First-principles data

PET-OMat-S (machine-learned potential) predicts that SiGe4C (P3m1) has a mean atomic volume of 19 Å³/atom.

PBEsol+D3(BJ) gives SrMgZnGa2 (I-4m2) a mean atomic volume of 21 Å³/atom.

PET-OMat-S (machine-learned potential) gives NaAlS2 (R3m) a Voigt–Reuss–Hill shear modulus of 31.42 GPa, an isotropic Young's modulus in the Voigt–Reuss–Hill (VRH) scheme of 79.57 GPa, a second-order elastic constant C11 of 125.8 GPa, a second-order elastic constant C12 of 39.17 GPa, a second-order elastic constant C13 of 20.12 GPa and a second-order elastic constant C33 of 105.5 GPa.

PBEsol gives ordered Zr2Se0.75S0.25 (Imm2) a bulk modulus B0 of 119 GPa.

PET-OMat-S (machine-learned potential) predicts that La2Zn2Sn (Immm) has a frequency of the lowest Γ-point optical mode (negative values denote imaginary frequencies) of 72.79 cm^-1.

PBEsol gives Sr2ScBiO6 (I4/m) a total (electronic + ionic) dielectric constant of 28.

PET-OMat-S (machine-learned potential) predicts that AlIn3N2PAs (Cm) has a mean atomic volume of 20 Å³/atom.

evGW0@r2SCAN predicts that GaAlSeS (P3m1) (-3% biaxial strain in the (0001) plane) has a theoretical direct band gap of 3.639 eV.

r2SCAN+D3(BJ) predicts that NbHgI4 (C2/m) (remark: without LO-TO splitting) has a highest Γ-point phonon frequency of 204 cm^-1.

LDA predicts that zinc silicate (Zn2SiO4) (I-42m) (+0.5% uniaxial strain along [001]) has an E_strain of 0.031 meV/atom and an axial stress under uniaxial loading (tensile positive) of 0.168 GPa.

PBEsol predicts that Li3TaS3Te (R3m) has a Debye temperature from elastic constants of 150.9 K.

HSE06 predicts that RaS2 (C2/c) (-1.6% biaxial strain in the (001) plane) has a frequency of the lowest Γ-point optical mode (negative values denote imaginary frequencies) of 49.94 cm^-1.

HSE06 gives TiGeO4 (Cmmm) a formation enthalpy of -2.5 eV atom⁻¹.

In experiments on GeO2 (P42/mnm), the band gap is 4.68 eV (rutile, 10 K, optical absorption). DSH predicts that rutile GeO2 (P42/mnm) has a theoretical direct band gap of 5.128 eV.

Hartree-Fock+SOC gives LiScAgGa (I-4m2) a mean atomic volume of 18 Å³/atom.

SevenNet-0 (machine-learned potential) gives ScIr2Ga4 (R-3m) a formation enthalpy of -0.6 eV atom⁻¹.

PBEsol predicts that Zn6S2Te3Se (Cm) has a polycrystalline transverse sound velocity of 2.252 km/s and a Debye temperature from elastic constants of 259.7 K.

r2SCAN predicts that CaAuSi (P-6m2) (on the lattice of SrAuSi) has a ρλ figure of merit for basal-plane transport of 12.31 10⁻¹⁶ Ω m² and a ρ0λ along c of 27.80 10⁻¹⁶ Ω m².

PBEsol+D3(BJ) gives Ga3AsBi2 (I-4m2) a theoretical VBM–CBM gap of 0.0 eV.

WC gives GaSbO4 (F-43m) a frequency of the lowest Γ-point optical mode (negative values denote imaginary frequencies) of -166.2 cm^-1.

MACE-MPA-0 (machine-learned potential) gives Sc2NS (R-3m) a maximum phonon frequency at Γ (simulation cell) of 412.7 cm^-1.

HSE06 predicts that MgSe2 (C2/m) (remark: doubtful: it relaxed to a cell whose proportions differ from the given one's by over 8%) has a mean atomic volume of 25 Å³/atom.

r2SCAN predicts that HfCuGa (P-6m2) has a mean atomic volume of 16 Å³/atom.

PBEsol+SOC gives C15 LaRh2 a DOS within ~0.2 eV of EF of 0.555 states/eV per atom.